* CdZn2Te3 [I-4m2, No. 119]: vdW-DF-C09 heat of formation -0.3 eV/atom
* dipotassium monosulfide (K2S) [Fm-3m, No. 225], +1% uniaxial strain along [111]: PET-OMat-S (machine-learned potential) orientation-averaged phonon thermal conductivity at 300 K 2.862 W/mK, phonon thermal conductivity perpendicular to the c-axis at 300 K 2.871 W/mK, lattice thermal conductivity κL along c at 300 K 2.846 W/mK, average lattice thermal conductivity of the isotopically pure crystal at 300 K 2.880 W/mK
* zinc monosulfide (ZnS) [F-43m, No. 216], on the lattice of ZnSe: DFT (PBEsol) mh* (harmonic average over directions) 0.322 m₀ [lab value: unstrained ZnS (zincblende, F-43m): hole mass 0.59 m_e (300 K)]
* LuBi2O4Cl [P4/mmm, No. 123]: PET-MAD-S 1.6 (machine-learned potential) volume 16 Å3/atom [lab value: volume 16.18 Å³/atom (diffraction)]